First-principles data

r²SCAN gives Fr2KScCl6 in Fm-3m, no. 225 (in the Fr2KAlCl6 lattice) a calculated band gap Eg of 4.6 eV.
HSE12s+SOC gives In5PAs3Sb in Imm2, no. 44 (remark: doubtful: the gap is so narrow that the bands may be inverted) a CBM effective mass of 0.03 m_0.
HSE06 predicts that NiZn2Al in P63/mmc, no. 194 (remark: doubtful: it includes the strain energy of another functional's geometry) has an enthalpy of formation of -0.3 eV/atom.
rev-vdW-DF2 predicts that WMo3S6Se2 in Imm2, no. 44 (P = 1 GPa) (remark: doubtful) has a CBM effective mass of 0.57 m_0.
PBEsol gives Sr2CuSb in Fm-3m a lowest ω_opt(Γ) (< 0 if imaginary) of 60.51 1/cm.
r2SCAN+D3(BJ) gives SnGeBi4Te8 in Cm, no. 8 (uniaxial [010] strain of -1.5%) a longest Bi–X distance (X = first-shell neighbor) of 3.276 Å and an average strain perpendicular to the loading direction of 0.527 %.
PBEsol predicts that MgPb3S2SeTe in I4mm, no. 107 (uniaxial [110] strain of +0.8%) has a calculated band gap Eg of 0.4 eV.
BEEF-vdW gives CdZrSi2O7 in C2, no. 5 (uniaxial [100] strain of -1.5%) a calculated band gap Eg of 4.0 eV.
vdW-DF3-opt2 predicts that GeSb4Se7 in P-3m1 (at 8 GPa) has a volume of 23 Å³ per atom.
vdW-DF-cx gives Mn4AgC2As in P-6m2, no. 187 (remark: doubtful) a density of states within about 0.2 eV of the Fermi energy of 0.547 states/eV per atom.
PBEsol predicts that Pd5Zn3 in Cmmm, no. 65 has a volume of 14 Å³ per atom.
PBEsol predicts that Mn7Ru in Im-3m, no. 229 has a bulk modulus K of 184 GPa.
HSE06 predicts that La6GdSe8 in Fm-3m, no. 225 has a bulk modulus K of 63 GPa.
Measurements on SiC (P3m1) at ambient pressure find a volume of 10.35 Å³/atom (diffraction). PBEsol gives 33R-SiC in R3m, no. 160 (P = 8 GPa) a volume of 10 Å³ per atom.
r2SCAN+D3(BJ) gives Ta8SeS3 in I4mm, no. 107 (P = 6 GPa) a density of states within about 0.4 eV of the Fermi energy of 0.448 states/eV per atom.
PBEsol predicts that Cu7Cd in Fm-3m, no. 225 (uniaxial [001] strain of +0.75%) has a density of states within about 0.2 eV of the Fermi energy of 0.313 states/eV per atom, a strain energy of 0.132 meV atom⁻¹ and a uniaxial stress (tension positive) of 0.507 GPa.
SevenNet-l3i5 (machine-learned potential) gives CrS2 in Fd-3m, no. 227 (remark: doubtful: it includes the strain energy of another functional's geometry) an energy difference ΔE with respect to the octahedral 1T phase of 2.54 meV atom⁻¹.
LDA predicts that As2TeSeBr2 in Pm (Pm order with 62% unlike pairs) has a volume of 27 Å³ per atom.
PBEsol predicts that BaRu2SiP in I4mm, no. 107 has a volume of 19 Å³ per atom.
SCAN predicts that PtAgCuAl in Pmmm, no. 47 (-0.8% (001) biaxial strain) has a density of states within about 0.2 eV of the Fermi energy of 0.330 states/eV per atom and a Fermi-surface average of vF of 7.896 10⁵ m/s.
PBEsol predicts that Mg3Pd4Al2 in P-3m1, no. 164 has a calculated band gap Eg of 0.0 eV.
PBEsol predicts that Rb2PbTe2 in Ibam, no. 72 (+0.75% (001) biaxial strain) has a CBM effective mass of 0.91 m_0.
HSE06 gives RuTeCl in P-1, no. 2 (remark: doubtful: the cells may differ in a second way, such as a distortion that only some of them made, so their differences needn't come from the stated change) a calculated band gap Eg of 0.8 eV.
HSE06 gives CdMg3Se4 in Pmm2, no. 25 a volume of 27 Å³ per atom.
HSE12 gives CaZn2S3 in C2/m, no. 12 a lowest ω_opt(Γ) (< 0 if imaginary) of -73.86 1/cm.
HSE06 predicts that Al4InGaN2 in P-6m2, no. 187 has a volume of 14 Å³ per atom.
PBEsol+DMFT predicts that Mn3FePt4 in P2/m, no. 10 (in the Mn3FeNi4 lattice) has a long-time d-shell moment in the paramagnet (maximum over sites) of 3.161 μ_B and a largest instantaneous d-shell moment m_inst of 3.397 μ_B.
MACE-MPA-0 (machine-learned potential) gives Fe4Ni5 in I4/mmm (remark: doubtful: the cell is unstable against strain in DFT) a bulk modulus K of 181 GPa.
HSE06 predicts that La3MnFeSb3O14 in R-3m, no. 166 has a largest atomic spin magnetic moment of 4.583 μ_B.
rev-vdW-DF2 predicts that MnSn3O8 in R-3m has an enthalpy of formation of -1.6 eV/atom.
HSE06 predicts that Ga2Al2P3Sb in Cm, no. 8 has a polycrystalline transverse sound velocity of 3.536 km/s and a θD from elastic constants of 414.7 K.
PET-OMat-S (machine-learned potential) gives Lu2SbBi in R-3m, no. 166 a shear modulus (VRH average) of 29.40 GPa, a Hill Young's modulus EH of 74.96 GPa, an elastic tensor component C11 of 92.43 GPa, an elastic tensor component C12 of 30.87 GPa, an elastic tensor component C13 of 42.88 GPa and an elastic tensor component C33 of 80.96 GPa.